Calculated properties

InTe$_{2}$ [C2/m, #12] / r2SCAN-L (remark: doubtful: it relaxed to a cell whose proportions differ from the given one's by over 8%) / calculated band-gap energy 0.05 eV
Ba$_{3}$SiO [Pm-3m, #221] / HSE06 / calculated band-gap energy 0.00 eV; vs experimental value: Ba3SiO (orthorhombic inverse perovskite, Pnma): band gap = 0.62 eV (ceramic, 300 K, diffuse reflectance)